Calculations on ordered SrS0.5Se0.5 (P4/mmm) with PBEsol yield a V/N of 28 Å³/atom.
Calculations on In6P5As (P-4m2) with PET-OMAD-S (machine-learned potential) yield a lowest zone-centre optic mode frequency (negative when imaginary) of 43.80 cm⁻¹, an isotropic average of the lattice thermal conductivity tensor at 300 K of 30.46 W/m-K, a κL (⊥ c, 300 K) of 33.92 W/m-K, a c-axis phonon thermal conductivity κph at T = 300 K of 23.54 W/m-K and a mean κ_lat of the monoisotopic crystal at T = 300 K of 30.58 W/m-K.
With PET-MAD-S 1.6 (machine-learned potential), we obtain for Ga4Se5S (Cm) an isotropic aggregate VS of 1.873 km s⁻¹ and a Debye temperature derived from elastic moduli of 205.4 K.
With r2SCAN-L, we obtain for D022 TiAl3 a near-Fermi-level density of states (DOS, window half-width ≈ 0.4 eV) of 0.454 states/eV per atom.
With r2SCAN, we obtain for PdCu4Sb (F-43m) (at 8 GPa) a near-Fermi-level density of states (DOS, window half-width ≈ 0.2 eV) of 0.368 states/eV per atom.
Calculations on IrPtNi2Ge2 (P4mm) with PET-OMat-S (machine-learned potential) yield a formation energy of -0.3 eV per atom.
Calculations on Ru2Ir (P-6m2) with r2SCAN yield a near-Fermi-level density of states (DOS, window half-width ≈ 0.2 eV) of 0.784 states/eV per atom.
With PET-OMAD-S (machine-learned potential), we obtain for MgAg2GeS4 (I-4) a V/N of 22 Å³/atom.
Calculations on ScPtAl (P-62m) with vdW-DF-cx (remark: doubtful: it includes the strain energy of another functional's geometry) yield a formation energy of -1.1 eV per atom.
Calculations on ordered Ca2Si0.5Ge0.5 (R-3m) with PBEsol (remark: without LO-TO splitting) yield a highest Γ-point phonon frequency of 231 cm⁻¹.
With MACE-MPA-0 (machine-learned potential), we obtain for NbNiAs (P-62m) a bulk modulus B of 205 GPa.
Calculations on Al3As2N (Cmc21) with PET-OMAD-S (machine-learned potential) yield a bulk modulus B of 98 GPa.
Calculations on ordered Sc0.5In0.5N (R3m) ((0001)-plane biaxial strain: -1.5%) with LDA yield a ΔE vs. the undeformed cell of 5.844 meV per atom and a direction-averaged in-plane stress σip (positive for tension) of -4.345 GPa.
Calculations on La2Ta3NbIr4 (C222) with SCAN (remark: doubtful: it includes the strain energy of another functional's geometry) yield a formation energy of -0.8 eV per atom.
Calculations on KICl2 (P6_3/mmc) with SCAN+rVV10 (remark: doubtful: it includes the strain energy of another functional's geometry) yield a formation energy of -1.3 eV per atom.
With LDA, we obtain for TiCo4Ga (F-43m) a net magnetization of 0.0 Bohr magnetons per atom.
With PBEsol, we obtain for LiCaN (P4_2/mmc) a formation energy of -0.7 eV per atom. When LiCaN (Pnma) is measured, the formation enthalpy is -217 kJ/mol (powder, high-temperature oxide melt drop solution calorimetry).
With PBEsol, we obtain for BaAu2SnSe4 (I222) an effective mass of electrons of 0.43 mₑ.
Calculations on Au2CaSnSe2Te2 (C2) with LDA yield a harmonic average of the effective mass of holes over crystal directions of 0.789 mₑ.
Calculations on Na2LiInBr4Cl2 (P1) with r2SCAN yield an effective mass of electrons of 0.77 mₑ.
With N12-SX, we obtain for CdTiN2 (R-3m) a calculated VBM–CBM gap of 1.8 eV.
Calculations on RbPtO6I (P312) ((11-20)-plane biaxial strain: -0.8%) with LDA yield a calculated Eg (direct) of 2.093 eV.
With BLYP, we obtain for BaTa2O6 (P-31m) a Debye temperature derived from elastic moduli of 311.4 K.
With HSE06, we obtain for Mo2Zn (P-3m1) (constrained to the Mo2Al lattice) a calculated VBM–CBM gap of 0.0 eV.
With r2SCAN, we obtain for chalcopyrite ZnGeP2 (I-42d) ((001)-plane biaxial strain: +3.6%) a strain component in the direction normal to (001) of -3.245 %.
Calculations on CaHfCu4Al2 (P-6m2) with r2SCAN+SOC yield a near-Fermi-level density of states (DOS, window half-width ≈ 0.2 eV) of 0.435 states/eV per atom.
With r2SCAN, we obtain for MgZnCd5Te7 (Cm) (at 3 GPa) a V/N of 32 Å³/atom.
With PBEsol, we obtain for MoRh2Pt (Cmmm) a V/N of 14 Å³/atom.
Calculations on Zn3TeN4 (I-42m) with HSE06 yield a calculated VBM–CBM gap of 1.7 eV.
Calculations on L12 TaAl3 with PBEsol yield a near-Fermi-level density of states (DOS, window half-width ≈ 0.2 eV) of 0.535 states/eV per atom and an average Fermi velocity of 6.005 10⁵ m/s.
With PBEsol, we obtain for CsSrAs (P4/nmm) a formation energy of -0.8 eV per atom.
Calculations on CuCdScS3 (Cm) with HISS yield an effective mass of electrons of 0.36 mₑ.